TaNi2 (space group I4/mmm) was studied in r2SCAN, where its total magnetic moment per atom equals 0.00 μB per atom.

Within r2SCAN, lanthanum gallate (space group Pm-3m) is found to have a V/N of 11.7 A^3/atom. When LaGaO3 (Pnma) is measured, the volume is 11.74 Å³/atom (diffraction).

Cu2BeSnTe4 (space group I-42m) was studied in HSE06, where its theoretical band-gap energy equals 0.30 eV.

tetragonal barium molybdate (carriers: electrons) was studied in PBEsol, with HSE06's band energies (remark: not converged), where its weighted electron mobility μ(m*_DOS/m_e)^(3/2) equals 17 cm² V⁻¹ s⁻¹ and its momentum relaxation time τ_m of electrons equals 3 fs.